crystal, space group, case, theory, result, measured
NiLa₂Sb, No. 62, [001] axis strained uniaxially by +1%, DFT (r2SCAN), lattice parameter a 8.252 Å; b lattice parameter 4.577 Å; c 11.86 Å; crystal density 6.797 g/cm3; mean nearest-neighbor separation 2.725 Å; shortest center-to-vertex distance in the La coordination polyhedron 2.711 Å, "NiLa2Sb (Pnma): a = 8.256, b = 4.522, c = 11.955 Å (powder and single-crystal X-ray diffraction, on the paper's own axes)"
Ta₃N₅, No. 63, [001] axis strained uniaxially by -1.5%, DFT (r2SCAN), lattice parameter a 3.900 Å; b lattice parameter 10.30 Å; c 10.15 Å; crystal density 9.979 g/cm3; mean nearest-neighbor separation 1.998 Å; shortest center-to-vertex distance in the N coordination polyhedron 1.950 Å, "Ta3N5 (Cmcm): a = 3.893, b = 10.264, c = 10.264 Å (diffraction, on the paper's own axes); unstrained Ta3N5 (Cmcm): density = 9.85 g/cm³"
Cu6InSn, P-6m2, +1.5% biaxial strain in the (0001) plane, DFT (r2SCAN), lattice parameter a 5.580 Å; c 4.226 Å; crystal density 8.959 g/cm3; mean nearest-neighbor separation 2.618 Å; shortest center-to-vertex distance in the Cu coordination polyhedron 2.578 Å; d_max from Cu to its first coordination shell 3.002 Å, -
CClN, I4mm, at 4.5 GPa, HSE06+D3, lattice parameter a 4.444 Å; c 5.437 Å; crystal density 1.901 g/cm3; mean nearest-neighbor separation 1.300 Å; shortest center-to-vertex distance in the C coordination polyhedron 1.154 Å; d_max from C to its first coordination shell 1.154 Å, -